Simulation summary

Measurements on MnS (F-43m) find a volume of 21.95 Å³/atom (diffraction). When MnS (space group I-4m2) is calculated with DFT (LDA), the volume is 18.6 Å³/atom.
We ran PET-OMAD-S+D3(BJ) (machine-learned potential) on Mg2Zn2CdS5 (space group Cm) and found that its transverse speed of sound in a polycrystal is 2.440 km/s and its elastic Debye temperature is 296.8 K.
As measured, Cs2LiYBr6 (Fm-3m) has a band gap of 5.7 eV. When Cs₂LiYBr₆ (space group Fm3̄m, #225) is calculated with PBE0, the computed band gap is 6.09 eV.
We ran PET-MAD-S 1.6 (machine-learned potential) on Cs₂AcLaSe₂S₂ (space group P2/m, #10) and found that its formation energy is -2.14 eV/atom.
We ran M08-SO on Zr₃SSe₅ (space group P3m1, #156) (under an applied pressure of 2 GPa) and found that its computed band gap is 2.96 eV.
When MgAgZn₂ (space group P4/mmm, #123) is calculated with DFT (r2SCAN), the lowest optical phonon at the zone centre (negative if imaginary) is 100.5 cm⁻¹.
We ran hybrid DFT (HSE06) on InBN2 (space group P-4m2) and found that its computed band gap is 1.98 eV.
When Pd₂MgCu₃ (space group P4/mmm, #123) is calculated with r²SCAN+SOC, the density of states within about 0.2 eV of the Fermi level is 0.312 states/eV per atom.
When MgZn5O6 (space group P-3m1) (+1% uniaxial strain along [0001], other dimensions held) is calculated with mBEEF, the computed band gap is 1.86 eV.
We ran DFT-PBEsol on Ag₂HgSiTe₄ (space group I4̄2m, #121) and found that its shear modulus (Hill average) is 14.56 GPa, its Young's modulus (Hill average) is 39.71 GPa, its elastic constant C11 is 60.80 GPa, its elastic constant C12 is 41.12 GPa, its elastic constant C13 is 43.16 GPa and its elastic constant C33 is 58.82 GPa.
We ran MS1 on Ti₂TaS₅Se (space group P3m1, #156) (under an applied pressure of 1.5 GPa) and found that its computed band gap is 0.00 eV.
When Pb2CdSnTe4 (space group P4mm) is calculated with optPBE-vdW, the volume is 33.8 Å³/atom.
We ran DFT-PBEsol on LiKSSe₄ (space group I4̄, #82) and found that its electron effective mass is 1.85 m_e.
When CdY2O4 (space group Cmcm) is calculated with DFT-PBEsol, the computed smallest direct gap is 2.832 eV.
We ran WC on ordered Ba₀.₅Ca₀.₅Pd₂Zn₂ (space group Cmmm, #65) and found that its density of states within about 0.4 eV of the Fermi level is 0.381 states/eV per atom.
When B4NP2As (space group Pmm2) is calculated with DFT-PBEsol, the lowest optical phonon at the zone centre (negative if imaginary) is 142.1 cm⁻¹.
We ran DFT-PBEsol on LaBiO₂Se (space group P2₁/m, #11) (+3% [001] uniaxial strain) and found that its lowest optical phonon at the zone centre (negative if imaginary) is 59.56 cm⁻¹, its mean electronic relative permittivity is 7.466 and its long-wavelength refractive index (mean over directions) is 2.732.
When Ca₂AlTaO₆ (space group Fm3̄m, #225) is calculated with DFT (r2SCAN) (remark: without LO-TO splitting), the highest zone-center phonon is 926 cm-1.
We ran DFT-PBEsol on TiAu₄ (space group I4/m, #87) ((110) plane strained biaxially by +1.6%) (remark: doubtful: the average over energy may be far from the value at the Fermi level itself, and can even change the other way) and found that its density of states within about 0.2 eV of the Fermi level is 0.712 states/eV per atom.
We ran PET-OMat-S (machine-learned potential) on CoPtGe (space group F4̄3m, #216) and found that its longitudinal speed of sound in a polycrystal is 4.372 km/s, its transverse speed of sound in a polycrystal is 1.950 km/s and its elastic Debye temperature is 264.5 K.
When ordered Hg₀.₂Mg₀.₈S₀.₂Se₀.₈ (space group R3m, #160) is calculated with HSE12s (remark: without LO-TO splitting), the highest zone-center phonon is 372 cm-1.
In the lab, unstrained Nb2O5 (phase not stated) shows a density of 4.6 g/cm³ (given as specific gravity). When R-Nb2O5 (space group C2/m) (+2% uniaxial strain along [010]) is calculated with DFT (r2SCAN), the lattice constant a is 12.77 Å, the lattice constant b is 3.899 Å, the lattice constant c is 3.978 Å, the density is 4.458 g/cm³, the mean distance to the nearest neighbour is 1.862 Å and the shortest distance from Nb to its first shell of neighbours is 1.774 Å.
We ran hybrid DFT (HSE06) on ordered Zn₀.₅Hg₀.₅Sn₀.₅Ge₀.₅P₂ (space group I4̄, #82) and found that its computed band gap is 1.32 eV.
Experiment gives BCl3 (P63/m) at ambient pressure a volume of 26.21 Å³/atom (diffraction). When BCl3 (space group P63/m) (at 2 GPa) is calculated with r²SCAN+D3(BJ)-ATM, the volume is 21.9 Å³/atom.